DFT results

| crystal | symmetry | case | functional | result | lab value |
|---|---|---|---|---|---|
| Ca2Zn4InGa3 | #115 | - | r2SCAN | lattice constant a 4.180 Å; lattice constant c 11.23 Å | - |
| Ta3W2Mo4 | #164 | Mn dopant on a Ta site (MnTa) (14-fold site), 1 in 12 | r2SCAN | lattice constant a 4.502 Å; lattice constant c 8.297 Å; mean distance from the doped site to its 14 nearest neighbours 2.913 Å; change in volume per atom -0.984 % | - |
| HfPd2 | #139 | - | r2SCAN | lattice constant a 3.399 Å; lattice constant c 8.717 Å; density 12.91 g/cm³; mean distance to the nearest neighbour 2.783 Å; mean distance from Hf to its 14 nearest neighbours 2.984 Å | a = 3.399, c = 8.658 Å (MoSi2 type) |
| 1T-niobium disulfide | #164 | Zn dopant on a Nb site (ZnNb), 25% Zn | r2SCAN+D3(BJ) | lattice constant a 3.462 Å; lattice constant c 5.763 Å; mean distance from the doped site to its 6 nearest neighbours 2.491 Å; change in volume per atom 3.627 % | - |
| Cd5S3Te2 | #160 | - | r2SCAN | lattice constant a 4.344 Å; lattice constant c 53.35 Å | - |
| AlB2-type molybdenum diboride | - | Zr dopant on a Mo site (ZrMo), 5.56% Zr | r2SCAN | lattice constant a 3.030 Å; lattice constant c 3.327 Å; mean distance from the doped site to its 12 nearest neighbours 2.441 Å; change in volume per atom 0.955 % | - |
| Hf4GaC3 | P63/mmc | Si substituting for C (site 2 of 2), 1 in 18 | r2SCAN | lattice constant a 3.320 Å; lattice constant c 24.56 Å; mean distance from the doped site to its 6 nearest neighbours 2.492 Å; change in volume per atom 1.846 % | - |
| HgTe | Cm | - | r2SCAN | lattice constant a 8.043 Å; lattice constant b 4.649 Å; lattice constant c 11.74 Å; density 7.651 g/cm³; mean distance to the nearest neighbour 2.846 Å; mean distance from Te to its 4 nearest neighbours 2.849 Å | HgTe (coloradoite, F-43m): density = 8.07 g/cm³ (natural mineral, specific gravity) |
| Ti4SnSiN2 | #187 | C dopant on a N site (CN), 1 in 8 | r2SCAN | lattice constant a 3.056 Å; lattice constant c 13.20 Å; mean distance from the doped site to its 6 nearest neighbours 2.113 Å; change in volume per atom 0.491 % | - |
| GdOCl | P4/nmm | - | PBEsol | lattice constant a 3.900 Å; lattice constant c 6.649 Å | a = 3.95, c = 6.672 Å (powder X-ray diffraction) |
| Cu2C2N2TeS | #6 | - | HSE06 | lattice constant a 6.098 Å; lattice constant b 4.169 Å; lattice constant c 7.155 Å; density 3.350 g/cm³; mean distance to the nearest neighbour 1.525 Å; mean distance from Te to its nearest neighbour 2.035 Å | - |
| 6R-TaSe2 | R3m | Te substituting for Se (site 1 of 4), 1 in 16 | r2SCAN+D3(BJ) | lattice constant a 3.476 Å; lattice constant c 38.15 Å; mean distance from the doped site to its 3 nearest neighbours 2.781 Å; change in volume per atom 1.338 % | - |
| MgZnSi2P4 | #82 | Ga dopant on a Zn site (GaZn), 1 in 5 | r2SCAN | lattice constant a 5.532 Å; lattice constant c 10.40 Å; mean distance from the doped site to its 4 nearest neighbours 2.405 Å; change in volume per atom -0.082 % | - |
| Mo4SSe2Te5 | #8 | As dopant on a Se site (AsSe) (site 2 of 2), 1 in 4 | r2SCAN+rVV10 | lattice constant a 27.72 Å; lattice constant b 3.448 Å; lattice constant c 5.966 Å; mean distance from the doped site to its 3 nearest neighbours 2.519 Å; change in volume per atom -1.013 % | - |
| Ti5Cu2Al3 | #2 | - | r2SCAN | lattice constant a 2.853 Å; lattice constant b 4.810 Å; lattice constant c 11.25 Å | - |
| Rh3Al | #127 | Pb dopant on an Al site (PbAl), 1 in 8 | r2SCAN | lattice constant a 5.216 Å; lattice constant c 4.110 Å; mean distance from the doped site to its 8 nearest neighbours 2.672 Å; change in volume per atom 2.222 % | - |
| MgIrP | P31m | - | r2SCAN | lattice constant a 6.363 Å; lattice constant c 3.739 Å | - |
| NiAs-type SnCu | #194 | In dopant on a Sn site (InSn), 6.25% In | r2SCAN | lattice constant a 4.130 Å; lattice constant c 5.035 Å; mean distance from the doped site to its 6 nearest neighbours 2.716 Å; change in volume per atom -0.066 % | - |
| L12 NbRh3 | - | Sb dopant on a Nb site (SbNb), 25% Sb | r2SCAN | lattice constant a 3.882 Å; mean distance from the doped site to its 12 nearest neighbours 2.778 Å; change in volume per atom 1.202 % | - |
| CsTiO6I | #149 | - | HSE06 | lattice constant a 5.174 Å; lattice constant c 6.800 Å; density 4.252 g/cm³; mean distance to the nearest neighbour 2.020 Å; shortest distance between two atoms 1.875 Å | - |
| In3Au4Sb3Bi2 | #8 | Pb dopant on a Bi site (PbBi) (next to 4 Au and 6 Sb), 1 in 6 | PBEsol | lattice constant a 7.991 Å; lattice constant b 4.608 Å; lattice constant c 16.86 Å; mean distance from the doped site to its 10 nearest neighbours 3.291 Å; change in volume per atom 0.028 % | - |
| Mg7ZnO8 | #47 | S dopant on an O site (SO) (site 1 of 4), 1 in 16 | r2SCAN | lattice constant a 3.037 Å; lattice constant b 6.067 Å; lattice constant c 8.537 Å; mean distance from the doped site to its 6 nearest neighbours 2.299 Å; change in volume per atom 5.703 % | - |
| Sc4RhCo2Zn | #166 | Pt dopant on a Rh site (PtRh), 1 in 4 | r2SCAN | lattice constant a 4.546 Å; lattice constant c 22.41 Å; mean distance from the doped site to its 8 nearest neighbours 2.789 Å; change in volume per atom 0.411 % | - |
| InGa3BP5 | #8 | - | PBEsol | lattice constant a 6.538 Å; lattice constant b 3.787 Å; lattice constant c 15.77 Å; density 4.203 g/cm³; mean distance to the nearest neighbour 2.256 Å; mean distance from Ga to its 4 nearest neighbours 2.333 Å | - |